Simulation summary

| Formula | Space group | System | Theory | Remark | Result | observed |
|---|---|---|---|---|---|---|
| Co2Sn3 | P-4c2 | +1% biaxial strain in the (001) plane | MACE-MPA-0 (machine-learned potential) | - | E_strained − E_unstrained 1.959 meV per atom; avg. in-plane stress (+ = tension) 1.718 GPa | - |
| Ba2Zn2Se3S | #6 | - | HSE06 hybrid DFT | - | computed E_g 3.0 eV | - |
| TlInSe | #12 | - | PET-OMAD-S (machine-learned potential) | without LO-TO splitting | highest phonon wavenumber at q = 0 (without LO–TO splitting) 139 1/cm | - |
| Fr4NaAg3S4 | #12 | under 1 GPa | r2SCAN meta-GGA | - | d_max from Fr to its first coordination shell 4.072 angstrom; ΔV/V_0 -5.504 % | - |
| TaSi3C4 | Amm2 | at 6 GPa | DFT (PBEsol) | - | density of states within about 0.2 eV of the Fermi energy 0.264 states/eV per atom | - |
| Ga2TeSe | #186 | - | rev-vdW-DF2 | - | volume 28 Å3/atom | - |
| CePtPO | #129 | - | optB88-vdW | - | computed E_g 0.0 eV | - |
| hexagonal Al4SiC4 | - | (0001) biaxial strain, ε_∥ = -3%, ε_⊥ = 0 | r2SCAN-L | - | computed lowest direct bandgap 1.978 eV | unstrained Al4SiC4 (hexagonal wurtzite-type Al4SiC4, P63mc): smallest direct gap 3.2 eV (phase modulated spectroscopic ellipsometry) |
| SrHOBr | #186 | constrained to the SrHOCl lattice | mBEEF | - | directional harmonic mean hole mass ⟨1/m_h*⟩⁻¹ 1.606 m_e | - |
| Sc2Rh4ZnAl | P4/mmm | - | MACE-MPA-0 (machine-learned potential) | - | elastic constant C44 87.32 GPa; Voigt-Reuss-Hill Poisson ratio ν_VRH 0.303; longitudinal sound velocity v_l (polycrystalline) 5.694 km s⁻¹; polycrystalline transverse sound velocity 3.026 km s⁻¹; Θ_D (elastic) 406.8 K | - |
| MgCd3S2Se2 | #160 | - | SevenNet-l3i5 (machine-learned potential) | - | Voigt–Reuss–Hill shear modulus 15.96 GPa; VRH Young's modulus 43.11 GPa; elastic constant C11 73.50 GPa; elastic constant C12 37.12 GPa; elastic constant C13 33.03 GPa; elastic constant C33 78.11 GPa | - |
| Rb2PdH6 | Fm-3m | - | HSE06 hybrid DFT | - | cell length a 8.580 angstrom; crystal density 2.980 g/cc; avg. NN distance r_NN 1.947 angstrom; shortest Pd–neighbor distance in the first coordination shell 1.624 angstrom; d_max from Pd to its first coordination shell 1.624 angstrom | - |
| Ir3CuAl3 | #160 | - | SevenNet-0 (machine-learned potential) | without LO-TO splitting | highest phonon wavenumber at q = 0 (without LO–TO splitting) 419 1/cm | - |
| TaZnCd2In3 | #12 | - | MACE-MPA-0 (machine-learned potential) | without LO-TO splitting | highest phonon wavenumber at q = 0 (without LO–TO splitting) 181 1/cm | - |
| MgCd2Sc6Ga3 | #12 | - | r2SCAN+SOC | - | density of states within about 0.4 eV of the Fermi energy 0.651 states/eV per atom | - |
| carbon dioxide (CO2) | #60 | - | DFT-LDA | - | volume 12 Å3/atom | CO2 (Pa-3): volume 14.82 Å³/atom (150 K, diffraction) |